DFT results

Sr2CaSb2 (space group P-3m1, No. 164) / hybrid DFT (HSE06) / computed minimum direct band gap 1.167 eV / hole effective mass (harmonic mean over directions) 0.297 m_e
AlP (space group P42/mnm, No. 136) / GLLB-SC / computed minimum direct band gap 3.235 eV [experiment: AlP (F-43m): smallest direct gap = 3.62 eV (experimental value from Madelung's handbook)]
La2ZnSiO6 (space group R-3, No. 148) / SCAN0 / computed minimum direct band gap 7.043 eV
Ag2KSbSe4 (space group I-42m, No. 121) / hybrid DFT (HSE06) / computed minimum direct band gap 1.853 eV